DFT results

α-PbO2-type SnO2 [Pbcn]
functional: HSE06@PBE
computed smallest direct gap: 3.035 eV
expt.: SnO2 (Pbcn): band gap = 3.74 eV (film, optical transmission)

TeO3 [R-3c], -3% biaxial strain in the (0001) plane
functional: PBEsol
static dielectric constant: 14.2

tin monoselenide (SnSe), nanosheet
functional: LDA
mean in-plane Young's modulus of the sheet: 30.51 N/m

ilmenite-type LN [R3̄]
functional: HSE06@PBE
computed smallest direct gap: 5.935 eV
expt.: LiNbO3 (R3c): smallest direct gap = 3.8 eV (single crystal, optical absorption)